First-principles data

## carbon bisulfide (CS<sub>2</sub>) (P4<sub>2</sub>/mnm, No. 136), at a pressure of 4 GPa
DFT-LDA results
remark: doubtful
hole conductivity effective mass (directional harmonic mean): 0.559 m_e

## Fe3Al2Sn (P-3m1)
GGA-PBEsol results
remark: without LO-TO splitting
highest-frequency Γ mode without LO–TO splitting: 334 cm-1

## LaSiBi2 (P4/mmm)
r2SCAN meta-GGA results
mean atomic volume: 27.9 Å^3/atom

## copper cobalt tin selenide CuCoSnSe<sub>4</sub> (Imma, No. 74)
DFT-LDA results
remark: doubtful: it includes the strain energy of another functional's geometry
E<sub>form</sub>: -0.27 eV/atom

## Cr2NiAg (P4/mmm)
PET-OMat-S (machine-learned potential) results
bulk modulus B<sub>0</sub>: 189 GPa

## lanthanum chromium carbide LaCrC<sub>2</sub> (Amm2, No. 38)
DFT-LDA results
density of states within about 0.2 eV of the Fermi energy: 0.468 states/eV per atom
⟨v<sub>F</sub>⟩: 1.787 10⁵ m/s
spin polarisation of the electronic states near the Fermi level: -14.88 %
largest on-site spin moment: 1.086 μB
MAE per atom (> 0 for easy axis): -0.025 meV/atom
MAE density (easy axis if positive): -0.291 MJ/m³

## C<sub>18</sub>H<sub>12</sub>AuS<sub>12</sub> (P-1, No. 2)
r2SCAN+D3(BJ) results
mean atomic volume: 12.7 Å^3/atom
experiment: volume 12.71 Å³/atom (9 K, diffraction)

## C<sub>10</sub>H<sub>4</sub>Bi<sub>2</sub>S<sub>2</sub> (P2<sub>1</sub>/c, No. 14), (001)-plane biaxial strain: +2%
rVV10 results
mean atomic volume: 14.8 Å^3/atom

## scandium carbide ScC<sub>2</sub> (C2/m, No. 12)
HSE06 hybrid DFT results
remark: doubtful: it includes the strain energy of another functional's geometry
E<sub>form</sub>: -0.35 eV/atom

## As<sub>2</sub>GeTi<sub>4</sub>Zr<sub>2</sub> (Amm2, No. 38), at a pressure of 4.5 GPa
HSE06 hybrid DFT results
calculated band gap: 0.00 eV

## TaRhCu4 (F-43m)
r2SCAN-L results
density of states within about 0.2 eV of the Fermi energy: 0.312 states/eV per atom

## ordered Al<sub>0.8</sub>Ga<sub>0.2</sub>N (I-4, No. 82)
GGA-PBEsol results
remark: without LO-TO splitting
highest-frequency Γ mode without LO–TO splitting: 721 cm-1

## zirconium cobalt germanide ZrCoGe (P6<sub>3</sub>/mmc, No. 194)
MACE-MPA-0 (machine-learned potential) results
E<sub>form</sub>: -0.60 eV/atom

## K2CaPbI6 (Fm-3m)
HSE06 hybrid DFT results
mean atomic volume: 49.0 Å^3/atom

## magnesium titanium tantalum oxide MgTi<sub>2</sub>TaO<sub>6</sub> (R3, No. 146), (0001)-plane biaxial strain: -0.8%
r2SCAN meta-GGA results
strain along the (0001) plane normal: 0.935 %

## ordered Sr<sub>0.5</sub>Ca<sub>0.5</sub>NbO<sub>3</sub> (Pmn2<sub>1</sub>, No. 31), under uniaxial strain of +2.25% in the [010] direction
GGA-PBEsol results
density of states within about 0.4 eV of the Fermi energy: 0.302 states/eV per atom
strain-induced change in total energy: 3.107 meV/atom
uniaxial stress (tension positive): 3.739 GPa

## Lu3Cu3SeS5 (P31m)
HSE06 hybrid DFT results
calculated band gap: 2.49 eV

## strontium tin sulfide SrSnS<sub>3</sub> (Pm-3m, No. 221)
r2SCAN meta-GGA results
ρ: 4.008 g cm⁻³
mean NN distance: 2.710 angstrom
unit-cell edge length a: 5.005 angstrom
mean bond length between the S site and its 2 nearest neighbours: 2.502 angstrom

## hafnium(IV) oxide (HfO<sub>2</sub>) (Pmn2<sub>1</sub>, No. 31), +3.38% [100]/[010] shear strain
HSE06+BSE results
binding energy of the lowest zero-momentum exciton: 0.591 eV
index of refraction n at a wavelength of 589 nm accounting for electron-hole attraction: 2.235
experiment: unstrained HfO2 (phase not stated): refractive index 2.08 (at 600 nm, 298 K)

## beryllium tin mercury selenide BeSn<sub>2</sub>HgSe<sub>4</sub> (P2/m, No. 10)
r2SCAN meta-GGA results
density of states within about 0.2 eV of the Fermi energy: 0.219 states/eV per atom

## AlAsB<sub>5</sub>P<sub>5</sub> (P3m1, No. 156)
M06-SX results
calculated band gap: 0.41 eV

## CaTaNO2 (I4/mcm)
PET-OMat-S (machine-learned potential) results
lowest Γ-point phonon frequency excluding acoustic modes (imaginary reported as negative): -166.0 cm-1

## post-aragonite calcium carbonate
HSE06 hybrid DFT results
ρ: 3.073 g cm⁻³
mean NN distance: 1.515 angstrom
unit-cell edge length a: 4.923 angstrom
unit-cell parameter b: 5.103 angstrom
c-axis length: 4.306 angstrom
mean bond length between the Ca site and its 16 nearest neighbours: 2.811 angstrom
experiment: CaCO3 (calcite, R-3c): density 2.71 g/cm³ (at STP)

## MnGeS4 (C2/m)
r2SCAN+rVV10 results
bulk modulus B<sub>0</sub>: 41 GPa